Computed values

Within DFT (PBEsol), cubic Tl2SnBr6 in Fm-3m, No. 225 (remark: without LO-TO splitting) is found to have a highest Γ-point phonon frequency of 214 cm⁻¹.
Within r2SCAN meta-GGA, orthorhombic Ge2PbC2 in Ima2, No. 46 is found to have a volume of 17.5 Å3/atom.
orthorhombic triiron boride (Fe3B) in Pnma, No. 62 (+2% biaxial strain in the (010) plane, other dimensions held) was studied in r2SCAN meta-GGA, where its calculated bandgap energy equals 0.00 eV.
rhombohedral In5Al2As3Sb4 in R3m, No. 160 was studied in PET-OMAD-S (machine-learned potential), where its wavenumber of the lowest-lying optical phonon at the Brillouin zone centre (negative if imaginary) equals 21.46 cm⁻¹.
Within PET-OMAD-S+D3(BJ) (machine-learned potential), triclinic C6H10N22O4 in P-1, No. 2 (remark: without LO-TO splitting) is found to have a highest Γ-point phonon frequency of 3431 cm⁻¹. In the lab, it shows a highest zone-centre phonon of 3417 cm⁻¹ (infrared).
Within rev-vdW-DF2, trigonal TiMoSe2Te2 in P3m1, No. 156 (+2.4% biaxial strain in the (0001) plane) is found to have a volume of 24.3 Å3/atom.
Within HISS, Zn3SnSeTe3 in R3m is found to have a calculated bandgap energy of 0.00 eV.
tetragonal BaCu2SnGe in I4mm, No. 107 (+2.4% biaxial strain in the (001) plane, other dimensions held) was studied in r²SCAN+SOC, where its DOS near E_F (about ±0.2 eV) equals 0.402 states/eV per atom.
orthorhombic Nb16CuPt in Cmmm, No. 65 (+2.4% biaxial strain in the (010) plane, other dimensions held) was studied in HISS+SOC, where its calculated bandgap energy equals 0.00 eV.
A15 Zr3Au in Pm-3n, No. 223 (-1% biaxial strain in the (110) plane) was studied in r2SCAN meta-GGA, where its mass density equals 9.440 g/cc, its average nearest-neighbor distance equals 2.821 Å, its d_min(Au–first shell) equals 3.047 Å, its longest Au–X distance (X = first-shell neighbor) equals 3.113 Å and its relative change in the (110) interplanar spacing equals 0.979 %.
AuCu3-type UPb3 in Pm-3m, No. 221 was studied in r2SCAN meta-GGA (remark: not the ground state; doubtful: the cell isn't fully relaxed), where its bulk modulus equals 78 GPa.
Within r2SCAN meta-GGA, rhombohedral Na3LuCl6 in R3, No. 146 is found to have a hole effective mass m_h* harmonically averaged over directions of 1.526 mₑ.